First-principles data

Crystal  Space group  Case  Theory  Volume [Å³ per atom]  lab value
Mg<sub>3</sub>Cu<sub>3</sub>S<sub>4</sub>Te<sub>2</sub>  P3m1  under 1 GPa pressure  MS-PBEl  22  -
Pd4PtAg4  I4/mmm  +2% uniaxial strain along [001]  TM  16  -
BeCu<sub>2</sub>Br<sub>2</sub>Cl<sub>2</sub>  Fmm2  -  r2SCAN  22  -
In<sub>5</sub>GaSe<sub>3</sub>S<sub>3</sub>  P3m1  -  rVV10  28  -
TiTaMg2  P4/mmm  -  PBEsol  19  -
lithium niobium telluride LiNbTe<sub>2</sub>  P6<sub>3</sub>/mmc  -  LDA  22  -
scheelite SrWO4  I41/a  -  r2SCAN  15  -
hafnium zirconium nickel boride HfZrNi<sub>4</sub>B<sub>4</sub>  Cmmm  -  r2SCAN  10  -
Ta<sub>2</sub>Ag<sub>3</sub>Pd intermetallic  Pm  -  SevenNet-0 (machine-learned potential)  17  -
open-framework Si (Si24)  Cmcm  -0.8% uniaxial strain along [010]  GFN1-xTB (tight binding)  24  unstrained Si (Fd-3m): volume = 20.02 Å³/atom (298 K, diffraction)
AsNS2F6  C2/m  at 1 GPa  r2SCAN+D3(BJ)  15  -
indium aluminum gallium nitride In<sub>5</sub>AlGa<sub>2</sub>N<sub>8</sub>  Cm  -  PBEsol  14  -
Er<sub>3</sub>Sb<sub>2</sub>Te  P-3m1  -  PBEsol  29  -
stannite Ag<sub>2</sub>CdGeSe<sub>4</sub>  I-42m  -  MACE-MPA-0 (machine-learned potential)  28  -
TaTiVCu intermetallic  Ama2  -  HSE03  15  -
Nb3Si2  P4/mbm  -  r2SCAN  16  -
hafnium tantalum tungsten carbide HfTaW<sub>4</sub>C<sub>4</sub>  P2/m  -  PET-OMat-S (machine-learned potential)  12  -
InGa<sub>3</sub>PSb<sub>2</sub>As  Pmm2  -  r2SCAN  26  -
cesium lithium sulfide CsLiS  P6<sub>3</sub>/mmc  -  r2SCAN  28  -
MoNbW2C2  Pm  -  SevenNet-0 (machine-learned potential)  13  -
CdSnGeO<sub>4</sub>  Pmc2<sub>1</sub>  -  SCAN+rVV10  13  -
AlB<sub>2</sub>As<sub>2</sub>Sb  P3m1  -  PBEsol  18  -
MgCd5S6  Cm  -3.6% biaxial strain in the (010) plane  PBEsol  23  -
AgCu2I4  P-42m  -  GFN1-xTB (tight binding)  33  -